compound  space group  system  functional  remark  result  experiment
CaYAgS$_3$  P2$_1$/m, #11  -  PET-MAD-S 1.6 (machine-learned potential)  -  atomic volume 22.2 Å³/atom  -
TiVO$_4$  I4$_1$md, #109  -  DFT-r2SCAN  -  electronic DOS in a window of about ±0.4 eV centered on the Fermi energy 0.260 states/eV per atom; spin polarization around the Fermi energy 99.67 %; maximum spin magnetic moment on a single atom 0.881 Bohr magnetons  -
A15 Nb$_3$Sn  -  Mo replacing Nb, substituted fraction x = 1/24  rev-vdW-DF2  -  electronic DOS in a window of about ±0.4 eV centered on the Fermi energy 1.141 states/eV per atom  -
MgAg$_2$TiS$_4$ (1 0 0) surface  I$\bar{4}$, #82  d$_{slab}$ = 8.5 Å  DFT-HSE06  -  calculated band gap 2.21 eV  -
Mg$_6$Y$_2$Zr (10$\bar{1}$0) surface  P6/mmm, #191  d$_{slab}$ = 7.7 Å  WC  -  electronic DOS in a window of about ±0.2 eV centered on the Fermi energy 1.230 states/eV per atom  -
Fe$_{13}$Ge$_3$  Pm$\bar{3}$m, #221  Pt replacing Fe (site 1 of 4), substituted fraction x = 1/26  DFT-r2SCAN  doubtful: it includes the strain energy of another functional's geometry  substitutional energy 0.47 eV  -
Ca3YAu4  Im-3m  -  r2SCAN+rVV10  -  electronic DOS in a window of about ±0.4 eV centered on the Fermi energy 0.595 states/eV per atom  -
Lu$_2$MoO$_6$  I$\bar{4}$2m, #121  -  DFT-PBEsol  -  c$_{33}$ 229.5 GPa; c$_{44}$ 38.60 GPa; Poisson's ratio (Voigt–Reuss–Hill average) 0.353; polycrystalline P-wave velocity 5.199 km/s; S-wave velocity of the polycrystalline material 2.476 km/s; Debye temperature from elastic wave velocities 349.7 K  -
Fe$_2$Ni$_5$ (1 1 0) surface  C2/c, #15  d$_{slab}$ = 8.0 Å  HSE12s  -  electronic DOS in a window of about ±0.2 eV centered on the Fermi energy 0.199 states/eV per atom; spin polarization around the Fermi energy -8.99 %; maximum spin magnetic moment on a single atom 3.465 Bohr magnetons  -
BaZnGa (11$\bar{2}$0) surface  P6$_3$/mmc, #194  d$_{slab}$ = 4.4 Å  DFT-r2SCAN  -  electronic DOS in a window of about ±0.2 eV centered on the Fermi energy 1.180 states/eV per atom  -
delafossite ScCuO2  R-3m  Ge substituting for Cu, 1 in 7  DFT-HSE06  doubtful: it includes the strain energy of another functional's geometry  substitutional energy 2.24 eV  -
FePdP (1 0 0) surface  P4/nmm, #129  d$_{slab}$ = 5.4 Å  DFT-PBEsol  -  specific surface energy 1.92 J/m²  -
RuCo$_4$Ni$_3$  Pmm2, #25  -  DFT-HSE06  -  electronic DOS in a window of about ±0.2 eV centered on the Fermi energy 0.379 states/eV per atom; spin polarization around the Fermi energy -21.80 %; maximum spin magnetic moment on a single atom 2.128 Bohr magnetons  -
Sb$_6$S$_3$Se$_2$Te$_4$  Cm, #8  isolated sheet, thickness 1 layer  HSE06+D3  doubtful  E$_{vac}$ − E$_{CBM}$ 4.30 eV  -
ordered AgAlS$_{0.5}$Te$_{1.5}$  C2, #5  -  DFT-HSE06  -  calculated band gap 2.16 eV  -
MgLaCuZn  F$\bar{4}$3m, #216  Ca replacing Mg, substituted fraction x = 1/8  HSEsol  -  electronic DOS in a window of about ±0.4 eV centered on the Fermi energy 0.449 states/eV per atom  -
TiMnFeCo (1 1 0) surface  F$\bar{4}$3m, #216  d$_{slab}$ = 4.0 Å  DFT-PBEsol  doubtful  E$_{vac}$ − E$_F$ 4.37 eV  -
ScZnIn  P63mc  neutral Sc vacancy, 36-atom cell  vdW-DF2  -  electronic DOS in a window of about ±0.4 eV centered on the Fermi energy 0.507 states/eV per atom  -
Hf4InGa  P4/mcc  neutral Hf vacancy, 24-atom cell  r2SCAN+SOC  -  electronic DOS in a window of about ±0.4 eV centered on the Fermi energy 0.830 states/eV per atom  -
TiMo3S5Se3  Cm  In substituting for Mo (site 3 of 3), 1 in 6  rVV10  -  electronic DOS in a window of about ±0.4 eV centered on the Fermi energy 0.347 states/eV per atom  -
Zr$_4$RhGa (1 0 0) surface  I422, #97  d$_{slab}$ = 16.6 Å  r2SCAN+D3(BJ)+SOC  doubtful: it includes the strain energy of another functional's geometry  specific surface energy 2.27 J/m²  -
ScPt7  Fm-3m  Ni substituting for Pt (next to 10 Pt and 2 Sc), 1 in 28  DFT-r2SCAN  -  electronic DOS in a window of about ±0.4 eV centered on the Fermi energy 0.926 states/eV per atom  -
Fe$_3$Pt  I4/mmm, #139  -  MEAM (force field)  -  atomic volume 12.6 Å³/atom  Fe3Pt (Pm-3m): volume = 14.49 Å³/atom (diffraction)
Nb$_2$VMo  Fm$\bar{3}$m, #225  neutral Nb on the Mo site, pure-element reservoirs, 32-atom supercell  SevenNet-0 (machine-learned potential)  -  formation energy 0.47 eV  -